First-principles data

compound; space group; case; method; remark; result; experiment
Kr; P6₃/mmc, hexagonal; at a pressure of 3 GPa; LDA; -; lowest optical phonon at the zone centre (negative if imaginary) 49.85 cm⁻¹; -
Pb3HgSn2S6; C2/m; -; PBEsol; -; bulk modulus 46 GPa; -
AlB₂; P6/mmm, hexagonal; -1% axial strain in the [0001] direction; PBEsol; without LO-TO splitting; top optical phonon 989 cm-1; unstrained AlB2 (hexagonal AlB2-type, P6/mmm): highest zone-centre phonon 980 cm⁻¹ (Raman scattering)
Al₆PAs₅; C222, orthorhombic; +0.75% (001) biaxial strain; PBEsol; -; theoretical smallest direct gap 1.251 eV; -
LiVF6; C2/m; -; PBEsol; -; energy of formation -2.85 eV/atom; -
Pb₄MgS₃Se₂; I4mm, tetragonal; -; PBEsol; without LO-TO splitting; top optical phonon 265 cm-1; -
SnZnSeTe; P6₃mc, hexagonal; -; vdW-DF; -; lowest optical phonon at the zone centre (negative if imaginary) 11.12 cm⁻¹; -
vacancy-ordered double perovskite Cs₂GeCl₆; Fm-3m, cubic; -; r²SCAN; -; energy of formation -1.65 eV/atom; formation enthalpy -1451 kJ/mol (single crystal, 298 K)
YCu4Ga; Cmmm; -; HSE06; doubtful: it includes the strain energy of another functional's geometry; energy of formation -0.32 eV/atom; -
ordered In₀.₅Ga₀.₅BiS; Cm, monoclinic; under +1.12% shear between [001] and [010]; rVV10; -; lowest optical phonon at the zone centre (negative if imaginary) 39.82 cm⁻¹; -
SiSSe; C2/m, monoclinic; -1.5% (001) biaxial strain; HSE06+D3; without LO-TO splitting; top optical phonon 597 cm-1; -
Hf5BN4; I4/m; -; PET-OMAD-S (machine-learned potential); -; energy of formation -1.72 eV/atom; -
CoIn₂Cu; P4/mmm, tetragonal; -; optPBE-vdW; not the ground state; volume 16.6 Å³/atom; -
MgSiP2O8; C2/m; -; MGGAC; -; theoretical band gap 6.32 eV; -
ScLaNi₄; F-43m, cubic; -; vdW-DF2; -; energy of formation -0.41 eV/atom; -
In₂Ga₃As₄Bi; I-4m2, tetragonal; -; optB88-vdW; -; theoretical band gap 0.00 eV; -
SnZnS2; P-3m1; -; r²SCAN; without LO-TO splitting; top optical phonon 256 cm-1; -
MgCuIn; I4mm, tetragonal; -; WC; -; density of states within about 0.2 eV of the Fermi level 0.274 states/eV per atom; -
ZrVI₆; P-31m, trigonal; -; HSE06+SOC; not the ground state; net moment 0.38 μB/atom; -
CdSiN₂; I-42d, tetragonal; -; PET-OMAD-S+D3(BJ) (machine-learned potential); -; volume 11.5 Å³/atom; -
Sc₄Ga₅Si₃; Cm, monoclinic; -; r²SCAN; -; "density of states within about 0.4 eV of the Fermi level 0.507 states/eV per atom; highest zone-centre vibration of the computed cell 326.3 cm⁻¹"; -
Al₂Sn₃SiO₁₁; P1, triclinic; -; rVV10; -; "density 4.071 g/cm³; mean distance to the nearest neighbour 1.812 Å; lattice constant a 5.455 Å; lattice constant b 5.581 Å; lattice constant c 9.392 Å; mean distance from Si to its 4 nearest neighbours 1.652 Å"; -
Mn₂CoGe; F-43m, cubic; +1.5% uniaxial deformation along [001], cell otherwise fixed; PBEsol; "doubtful; without LO-TO splitting"; top optical phonon 262 cm-1; -
Y₂Ir₆B; Fm-3m, cubic; -; r2SCAN+rVV10; -; energy of formation -0.70 eV/atom; -
BaPb₃S₄; Cmmm, orthorhombic; -1.6% axial strain in the [010] direction; HSE06; -; theoretical band gap 1.29 eV; -
YRhPtZn; F-43m, cubic; -; r²SCAN; -; "density 11.03 g/cm³; mean distance to the nearest neighbour 2.807 Å; lattice constant a 6.482 Å; mean distance from the Pt site to its 8 nearest neighbours 2.807 Å"; -
Ni₂CuGa; I-4m2, tetragonal; -; r²SCAN; -; "resistivity times mean free path, ρλ (in the basal plane) 10.76 10⁻¹⁶ Ω m²; resistivity times mean free path, ρλ (along c) 5.977 10⁻¹⁶ Ω m²"; -
Ti₄C₂SbP; P-6m2, hexagonal; -; r²SCAN; -; density of states within about 0.2 eV of the Fermi level 0.480 states/eV per atom; -
InGaS2Se; Cmc21; -; HSE06+D3(BJ); -; "theoretical smallest direct gap 2.619 eV; hole mass (harmonic mean over directions) 0.698 m_e; shear modulus (Hill average) 24.33 GPa; Young's modulus (Hill average) 61.86 GPa; Poisson's ratio (Hill average) 0.271"; -
ordered GaTe₀.₅Se₀.₅; R-3m, rhombohedral; under +4.5% shear between [11-20] and [1-100]; LDA; -; "density of states within about 0.2 eV of the Fermi level 0.400 states/eV per atom; mean Fermi velocity 9.392 10⁵ m/s"; -
KNa₂CdH₅; Immm, orthorhombic; -; PET-OMat-S (machine-learned potential); -; bulk modulus 26 GPa; -
α-Li₂O; -; +2.4% (110) biaxial strain; PBEsol; -; "lowest optical phonon at the zone centre (negative if imaginary) 382.4 cm⁻¹; mean electronic relative permittivity 2.958; long-wavelength refractive index (mean over directions) 1.720"; "unstrained Li2O (Fm-3m): electronic permittivity 2.68 (infrared reflectivity); unstrained Li2O (cubic, Fm-3m): refractive index 1.644 (at 589 nm, 298 K)"